1. ScGaAl$_{2}$N$_{4}$ (P3m1, trigonal), -1.5% [0001] uniaxial strain, lateral dimensions fixed: MACE-MPA-0 (machine-learned potential) energy relative to the unstrained cell 2.236 meV/atom, uniaxial stress, positive in tension -4.059 GPa
2. Ti2MoAl (P4/mmm): PET-OMat-S (machine-learned potential) lowest optical phonon at the zone centre (negative if imaginary) 164.3 cm⁻¹
3. ScAlN2 (R-3m), +4.5% shear strain between [1-100] and [11-20]: r²SCAN mean distance to the nearest neighbour 2.081 Å, shortest distance from Al to its first shell of neighbours 2.044 Å, longest distance from Al to its first shell of neighbours 2.130 Å
4. BaIn2O4 (P6322): GGA-PBEsol calculated smallest direct gap 1.343 eV; vs observed: BaIn2O4 (monoclinic, P21/c): band gap = 2.8 eV (powder, diffuse reflectance)
5. Ta$_{3}$Ir$_{4}$Cu (Pmmm, orthorhombic): LDA density of states within about 0.2 eV of the Fermi level 0.801 states/eV per atom
6. Ti$_{2}$SeO (P$\bar{6}$2m, hexagonal): r²SCAN volume 13.7 Å³/atom
7. Hf2Pd3Ag (P4mm), +0.5% uniaxial strain along [001]: GGA-PBEsol volume 16.9 Å³/atom
8. LaAuZnSb2 (P3m1): PET-OMat-S (machine-learned potential) shear modulus (Hill average) 23.85 GPa, Young's modulus (Hill average) 61.75 GPa, elastic constant C11 95.51 GPa, elastic constant C12 34.21 GPa, elastic constant C13 33.66 GPa, elastic constant C33 64.75 GPa
9. NbMoN (Pmn2$_{1}$, orthorhombic): GGA-PBEsol bulk modulus 294 GPa
10. Pb2CaAsBr2Cl (P4/mmm), on the lattice of Pb2CaSbBr2Cl: HSE density of states within about 0.2 eV of the Fermi level 0.052 states/eV per atom
11. BaMgZrSe4 (P4/nbm), +0.8% biaxial strain in the (001) plane: PET-OMat-S (machine-learned potential) lowest optical phonon at the zone centre (negative if imaginary) 35.37 cm⁻¹
12. ZrPtGe (F$\bar{4}$3m, cubic): PET-OMat-S (machine-learned potential) longitudinal speed of sound in a polycrystal 4.671 km/s, transverse speed of sound in a polycrystal 2.392 km/s, elastic Debye temperature 294.4 K